First-principles data

compound & symmetry & case & method & result & lab value \\
\hline
Ti$_{3}$O$_{2}$N$_{2}$ & Pmmm & - & r²SCAN & ρ 4.69 g/cm3; atomization energy per atom 6.63 eV/atom; Fermi-level density of states 0.376 per eV per atom & - \\
titanium selenide Ti$_{3}$Se$_{4}$ & P6$_{3}$/m & (11-20) facet & r2SCAN+D4 & surface energy per unit area 0.67 J/m2 & - \\
Sc$_{2}$GaAl intermetallic & Amm2 & - & r²SCAN & E$_{f}$ -0.55 eV/atom & - \\
gallium aluminum phosphide GaAl$_{3}$P$_{4}$ & P3m1 & - & r2SCAN+rVV10 & shear elastic modulus 51 GPa; Young's modulus of elasticity 129 GPa & - \\
RhPTe & P2$_{1}$3 & temperature: 600, doping: 21 & r2SCAN with spin-orbit coupling & inertial (conductivity) effective mass at 10²¹ electrons/cm³ and 600 K 1.50 mₑ; maximum n-type power factor at 600 K (τ = 10 fs) 64.0 μW/(cm K²); (S²σ)_max for electron doping along the highest-PF axis (CRTA, τ = 10 fs, T = 600 K) 64.0 μW/(cm K²); conductivity effective mass m*$_{c}$ at 600 K for a hole concentration of 10²¹ cm⁻³ 0.51 mₑ; (S²σ)_max for hole doping (CRTA, τ = 10 fs, T = 600 K) 55.6 μW/(cm K²); maximum p-type power factor along the best axis at 600 K (τ = 10 fs) 55.6 μW/(cm K²) & - \\
AgNO3 & Pbca & - & HSE06+D3 & volume 13.0 Å³/atom & volume 12.97 Å³/atom (diffraction) \\
scandium zirconium phosphide Sc$_{4}$ZrP$_{5}$ & P6$_{3}$/mmc & spin-orbit: if heavy & anisotropic Eliashberg theory in r2SCAN & anisotropic Eliashberg T$_{c}$ (r2SCAN, with any spin-orbit correction) 8.2 K & - \\
TiIrBi intermetallic & F-43m & - & r²SCAN & ρ 12.12 g/cm3; atomization energy per atom 5.26 eV/atom & - \\